compound; space group; case; method; result; measured
rhombohedral Al₂Hf₅C₃; R3̄m, No. 166; substitutional Ta impurity at the Hf site (Ta_Hf) (site 1 of 3), with 20% tantalum; PBE; "lattice parameter a 3.257 Å; unit-cell parameter c 50.57 Å; doped-site bond distance d_avg, averaged over the 6 nearest neighbours 2.280 Å; volume change per atom -2.660 %"; -
cubic BaZrO3; Pm-3m; -; PBEsol; lattice parameter a 4.182 Å; a = 4.192 Å (cubic perovskite, powder, 300 K, X-ray diffraction)